Calculated properties

| Compound | Space group | System | Theory | Remark | Result | experimental value |
|---|---|---|---|---|---|---|
| HfCSi2Te8 | P3m1 | - | LDA | - | DOS near E_F (about ±0.4 eV) 0.627 states/eV per atom | - |
| FeCoPtNi | Pmmm | - | EAM (force field) | - | cell volume per atom 11.7 Å^3/atom | - |
| Hf2W2NbN5 | Cm | - | PBEsol | - | density ρ 13.81 g/cm³; mean nearest-neighbour distance 2.157 Å; length of lattice vector a 9.843 Å; lattice constant b 4.354 Å; length of lattice vector c 6.985 Å; lattice parameter β (conventional cell) 134.5 ° | - |
| ordered Sn0.5Ge0.5S | P4/mmm | - | PBEsol | - | frequency of the lowest Γ-point optical mode (negative values denote imaginary frequencies) -153.9 1/cm | - |
| Mg3SnO | Pm-3m | - | PBE | - | arithmetic mean of the Voigt and Reuss shear moduli 44.84 GPa; Hill-averaged Young's modulus 110.7 GPa; elastic stiffness c11 122.4 GPa; elastic stiffness c12 43.25 GPa; elastic stiffness c44 48.75 GPa | - |
| La4LuSc3O12 | P-1 | ε_[001] = +2%, uniaxial | r²SCAN | - | length of lattice vector a 5.683 Å; lattice constant b 5.835 Å; length of lattice vector c 8.346 Å; density ρ 6.344 g/cm³; mean nearest-neighbour distance 2.171 Å; minimum first-shell distance around La 2.377 Å | - |
| Ga5BP6 | P3m1 | - | PET-OMat-S (machine-learned potential) | - | compression modulus 83 GPa | - |
| B1 gallium nitride | - | - | PET-OMat-S (machine-learned potential) | - | cell volume per atom 9.8 Å^3/atom | GaN (P63mc): volume = 11.52 Å³/atom (diffraction) |
| ordered Sn0.0625Ge0.0625Si0.875 | P-4m2 | - | PET-OMat-S (machine-learned potential) | without LO-TO splitting | highest Γ-point phonon frequency 485 1/cm | - |
| cubic LaCoO3 | Pm-3m | - | PBEsol | - | cell volume per atom 10.9 Å^3/atom | volume = 11.15 Å³/atom (diffraction) |
| K2SbNbO6 | Fm-3m | - | PBE | - | frequency of the lowest Γ-point optical mode (negative values denote imaginary frequencies) 146.2 1/cm; average high-frequency dielectric constant 4.923; mean long-wavelength refractive index 2.219; birefringence (n_e − n_o) 0.000 | - |
| ThCr2Si2-type LaCo2P2 | - | ferromagnetic (001) planes stacked antiferromagnetically | r²SCAN | - | net magnetic moment μ 0.00 μ_B/atom | LaCo2P2 (I4/mmm): saturation moment per atom = 0.16 μB |
| tungsten digermanide | I4/mmm | lattice fixed to that of WSi2 | r²SCAN | - | computed band-gap energy 0.00 eV | - |
| Ti3PtSi4 | Pm | ε_[001] = +2%, uniaxial | PET-OMat-S (machine-learned potential) | - | cell volume per atom 15.1 Å^3/atom | - |
| Sr3Ru2O5Br2 | I4/mmm | - | PBEsol | - | density ρ 5.832 g/cm³; mean nearest-neighbour distance 2.329 Å; length of lattice vector a 3.960 Å; Ru-site bond length averaged over the 5 nearest neighbours 1.987 Å | - |
| CsNbWO6 | Imma | - | r²SCAN | - | cell volume per atom 15.6 Å^3/atom | - |